First-principles data

HgIn2Te4 in I-4 / DFT-LDA / atomic volume: 33 Å3/atom [lab value: volume = 33.81 Å³/atom (diffraction)]
OsSe2 in Pnnm, #58 / r2SCAN meta-GGA / atomic volume: 19 Å3/atom [lab value: OsSe2 (Pa-3): volume = 17.52 Å³/atom (diffraction)]
NaAgO in I4/mmm, #139 / PET-OMAD-S (machine-learned potential) / atomic volume: 17 Å3/atom [lab value: volume = 17.43 Å³/atom (diffraction)]
AgPb4O4Cl in P4/n, -0.75% biaxial strain in the (001) plane / rev-vdW-DF2 / atomic volume: 21 Å3/atom [lab value: unstrained AgPb4O4Cl (P4/n): volume = 21.02 Å³/atom (diffraction)]
Mg2Gd2Al in Fdd2, #43 / PBE+U / atomic volume: 26 Å3/atom
RhCo in P-3m1, #164, [11-20] axis strained uniaxially by -0.5% / DFT (PBE) / atomic volume: 13 Å3/atom
ordered GaAs0.75Sb0.25 in Cm, #8, (001) biaxial strain, ε = +0.5% / PET-OMat-S (machine-learned potential) / atomic volume: 25 Å3/atom
TiTaW2Mo4 in R-3m, #166, (0001) biaxial strain, ε = +1% / SevenNet-0 (machine-learned potential) / atomic volume: 16 Å3/atom
Ba2ZrSnO6 in P4/mmm / MACE-MPA-0+D3(BJ) (machine-learned potential) / atomic volume: 15 Å3/atom
ordered AlP0.25As0.75 in Pmm2, #25 / r2SCAN meta-GGA / atomic volume: 22 Å3/atom
Li2CuO2 in Immm, #71 / SevenNet-0 (machine-learned potential) / atomic volume: 10 Å3/atom [lab value: volume = 9.62 Å³/atom (diffraction)]
Fe6Co5Ni in Cmmm, -1% biaxial strain in the (100) plane / EAM (force field) / atomic volume: 11 Å3/atom
BaZnGeSb2 in P-6m2 / PET-MAD-S 1.6 (machine-learned potential) / atomic volume: 33 Å3/atom
SnTe2 in P63mc, #186 / DFT-LDA / atomic volume: 30 Å3/atom
CsCaH3 in Pm-3m, #221, (111) biaxial strain, ε = +2% / DFT-LDA / atomic volume: 18 Å3/atom
Cd3SSeTe in P3m1, #156, (0001) biaxial strain, ε = +3% / PET-OMat-S (machine-learned potential) / atomic volume: 32 Å3/atom
Fe3Ni3B2 in P21, #4 / DFT (PBE) / atomic volume: 10 Å3/atom
NbMo in R-3m, #166 / DFT (PBE) / atomic volume: 17 Å3/atom
CuO in P42/mmc, #131, (001) biaxial strain, ε = -1.5% / DFT (PBE) / atomic volume: 11 Å3/atom [lab value: unstrained CuO (C2/c): volume = 10.13 Å³/atom (diffraction)]
SnMo3S8 in Imm2, #44 / PBE+D3(BJ) / atomic volume: 19 Å3/atom
FeCoO2 in P4/mmm, #123, (001) biaxial strain, ε = -0.75% / PET-OMat-S (machine-learned potential) (remark: not the ground state) / atomic volume: 10 Å3/atom
TlSnF3 in Pm-3m, #221 / SevenNet-l3i5 (machine-learned potential) / atomic volume: 21 Å3/atom
InGa2BN4 in P3m1, #156, 8 GPa / PET-MAD-S 1.6 (machine-learned potential) / atomic volume: 11 Å3/atom
ordered Si0.5Ge0.5 in R-3m, #166, (0001) biaxial strain, ε = +2% / MS2 / atomic volume: 22 Å3/atom
B2 RuAl in Pm-3m, #221 / rev-vdW-DF2 / atomic volume: 14 Å3/atom [lab value: volume = 13.39 Å³/atom (diffraction)]
ordered In0.4Ga0.4Al0.2P in R3m, #160 / DFT (PBEsol) / atomic volume: 22 Å3/atom
ordered Ga0.75Al0.25N in Cm, #8 / GFN1-xTB (tight binding) / atomic volume: 13 Å3/atom
ordered WGe0.5Si1.5 in Amm2, #38 / PW91 / atomic volume: 14 Å3/atom
IrMn in P4/mmm, #123, (001) biaxial strain, ε = -1.2% / SevenNet-l3i5 (machine-learned potential) / atomic volume: 13 Å3/atom [lab value: unstrained IrMn (P4/mmm): volume = 13.53 Å³/atom (diffraction)]
Sn2SSe in R-3m / DFT (PBE) / atomic volume: 26 Å3/atom
CSi7 in Amm2, +1% uniaxial strain along [010] / PET-OMat-S (machine-learned potential) / atomic volume: 18 Å3/atom
ordered ScGa0.5Al0.5O3 in Cm, #8, [010] axis strained uniaxially by -2% / r2SCAN+D3(BJ)-ATM / atomic volume: 11 Å3/atom